Pd (Fm-3m), (111) surface, 17.9 Å film by GGA-PBEsol -> electron work function 5.36 eV; vs measured: work function = 5.16 eV (single crystal, (111) face)
gamma′-Co₄N by GGA-PBE -> cell volume per atom 10.3 Å³/atom
SnO₂(0001) surface (P3₂21, no. 154), thickness t = 10.6 Å by HSE06@PBE -> calculated band gap 3.27 eV; vs measured: bulk SnO2 (rutile, P42/mnm): band gap = 3.8 eV (powder, UV-vis-NIR diffuse reflectance)
MoW₂O₉ (P3̄m1, no. 164) by r²SCAN (remark: doubtful) -> electron effective mass m* 0.25 m₀